DFT results

Crystal & Space group & Case & experiment & Functional & Result \\
\hline
Cr2O3 & R-3c & - & shear modulus 129 GPa, Young's modulus 314 GPa (experimental value quoted through Pina et al.) & r2SCAN & elastic shear modulus 118 GPa; modulus of elasticity 303 GPa \\
sodium auride & #198 & - & - & HSE06 & calculated band gap 0.00 eV \\
Hf$_2$Re$_5$WY & #63 & (010) surface plane & - & r2SCAN & surface energy per unit area 2.75 J m⁻² \\
B$_6$In$_5$O$_{18}$Os & #150 & - & - & r2SCAN & highest magnetic moment on any atom 0.54 Bohr magnetons; magnetic polarization J 0.00 T; magnetic energy difference ΔE = E$_{other}$ − E$_{FM}$ (lowest-energy other order) -9 meV per magnetic atom \\
Sr2YRuO6 & P21/c & - & - & HSE06 & calculated band gap 2.39 eV \\
Mo$_2$O$_8$RhSc & #71 & (010) surface plane, on: cation & - & r²SCAN+U & E$_{ad}$ of CO on a metal(loid) cation -1.86 eV; E$_{ad}$ of H$_2$O on a metal(loid) cation -1.11 eV; adsorption energy difference (CO minus H$_2$O) at a metal or metalloid cation site -0.75 eV \\
BaPtSr & #166 & - & - & vdW-DF-cx & density 5.88 g/cm3; decomposition energy (negative if stable) 39 meV per atom; density of states at the Fermi level 0.37 per eV per atom \\
BiAsSe3 & R-3 & - & - & vdW-DF-cx & mean atomic volume 27.7 Å³/atom \\